[LDA (VWN)] AuGa2 [I4/mcm]: N(E) within ~0.2 eV of E_F = 0.347 states/eV per atom
[TPSS] MnTe [P63/mmc] (remark: not the ground state): N(E) within ~0.2 eV of E_F = 0.832 states/eV per atom, average v_F = 3.808 10⁵ m/s, spin polarisation near the Fermi level = -26.76 %, maximum atom-resolved spin moment = 3.682 μB [experimental value: ordered moment 4.62 μB (for Mn, at 2 K, by neutron diffraction, on a single crystal)]
[DFT (r2SCAN)] Pb2RuGeO6 [I4/m]: N(E) within ~0.2 eV of E_F = 0.341 states/eV per atom, spin polarisation near the Fermi level = -98.68 %, maximum atom-resolved spin moment = 1.369 μB
[DFT-PBEsol] B31 NiSi, uniaxially strained by +0.5% along [010]: N(E) within ~0.2 eV of E_F = 0.242 states/eV per atom, strain-induced change in total energy = 0.163 meV per atom, uniaxial tensile stress (negative in compression) = 0.530 GPa
[DFT-PBEsol] A15 Ta: N(E) within ~0.2 eV of E_F = 0.983 states/eV per atom
[optB86b-vdW] Y2Ni3PCl [R3m]: N(E) within ~0.2 eV of E_F = 0.506 states/eV per atom
[DFT-PBE] Ba3LaAs2 [Immm]: N(E) within ~0.2 eV of E_F = 0.885 states/eV per atom
[WC] LuHf2Zr [Pmm2]: N(E) within ~0.2 eV of E_F = 0.770 states/eV per atom, average v_F = 2.897 10⁵ m/s
[DFT-PBEsol] NaLiTi2O4 [C2/m], -1% equibiaxial strain in (001): N(E) within ~0.2 eV of E_F = 0.440 states/eV per atom, strain-induced change in total energy = 2.064 meV per atom, mean in-plane stress σ_∥ (positive = tensile) = -3.132 GPa
[rSCAN] SnHgSeTe [Pmm2], uniaxially strained by +4.5% along [010]: N(E) within ~0.2 eV of E_F = 0.203 states/eV per atom, average v_F = 6.848 10⁵ m/s, uniaxial tensile stress (negative in compression) = 3.060 GPa
[DFT-PBE] fcc Al: N(E) within ~0.2 eV of E_F = 0.388 states/eV per atom, modulus of rigidity (Hill average) = 35.95 GPa, Young's modulus E in the Hill approximation = 94.04 GPa, total-energy difference E − E_P63/mmc = -15.75 meV per atom, ν_VRH = 0.308, longitudinal sound velocity v_l (polycrystalline) = 6.860 km s⁻¹ [experimental value: shear modulus 25 GPa (fcc, 298 K), Young's modulus 70 GPa (thin rod), Poisson's ratio 0.33 (fcc), longitudinal speed of sound 6420 m/s, or 6.42 km/s (298 K, rolled)]
[revPBE] TiNbRh4 [F-43m]: N(E) within ~0.2 eV of E_F = 1.551 states/eV per atom
[DFT-PBE] delta-NbN: N(E) within ~0.2 eV of E_F = 0.497 states/eV per atom, average v_F = 8.302 10⁵ m/s, modulus of rigidity (Hill average) = 135.1 GPa, Young's modulus E in the Hill approximation = 353.7 GPa, C11 = 656.9 GPa, C12 = 135.3 GPa [experimental value: shear modulus 165 GPa (Voigt average of elastic constants measured by neutron scattering), Young's modulus 400 GPa (sound velocity), C11 608 GPa (295 K, neutron scattering), C12 134 GPa (295 K, neutron scattering)]
[DFT (r2SCAN)] Co2Ni2Cu [R3m], +1.5% equibiaxial strain in (0001): N(E) within ~0.2 eV of E_F = 0.956 states/eV per atom, spin polarisation near the Fermi level = -71.40 %, maximum atom-resolved spin moment = 1.889 μB
[r²SCAN+rVV10] Li4CaCdSn2 [R-3m]: N(E) within ~0.2 eV of E_F = 0.243 states/eV per atom
[DFT (LDA)] ZrVS4 [P-6m2] (remark: doubtful): N(E) within ~0.2 eV of E_F = 0.509 states/eV per atom, spin polarisation near the Fermi level = -35.33 %
[DFT-PBEsol] corundum V2O3 [R-3c], +0.75% biaxial strain in the (0001) plane (remark: doubtful): N(E) within ~0.2 eV of E_F = 0.315 states/eV per atom, spin polarisation near the Fermi level = 34.00 %
[GFN1-xTB (tight binding)] TaSi4C5 [R3m], on the lattice of GeSi4C5: N(E) within ~0.2 eV of E_F = 0.296 states/eV per atom
[DFT-PBE] VMnP [P4/nmm], +3% biaxial strain in the (110) plane (remark: doubtful): N(E) within ~0.2 eV of E_F = 0.820 states/eV per atom, spin polarisation near the Fermi level = -27.19 %, maximum atom-resolved spin moment = 1.650 μB, strain-induced change in total energy = 29.25 meV per atom, mean in-plane stress σ_∥ (positive = tensile) = 12.09 GPa
[revTPSS] HfIrSi [P-62m]: N(E) within ~0.2 eV of E_F = 0.452 states/eV per atom
[PBE+D3] HgPbO3 [R32], in the HgGeO3 lattice (remark: doubtful): N(E) within ~0.2 eV of E_F = 0.101 states/eV per atom
[DFT-PBEsol] Ta2MoC3 [P-3m1]: N(E) within ~0.2 eV of E_F = 0.412 states/eV per atom
[PBE+D3(BJ)] Li2Ga2SSe3 [P3m1] (remark: doubtful): N(E) within ~0.2 eV of E_F = 0.135 states/eV per atom
[WC] FeBi2Se4, ultrathin sheet, +3% equibiaxial in-plane strain: N(E) within ~0.2 eV of E_F = 0.553 states/eV per atom, spin polarisation near the Fermi level = -93.40 %, maximum atom-resolved spin moment = 3.291 μB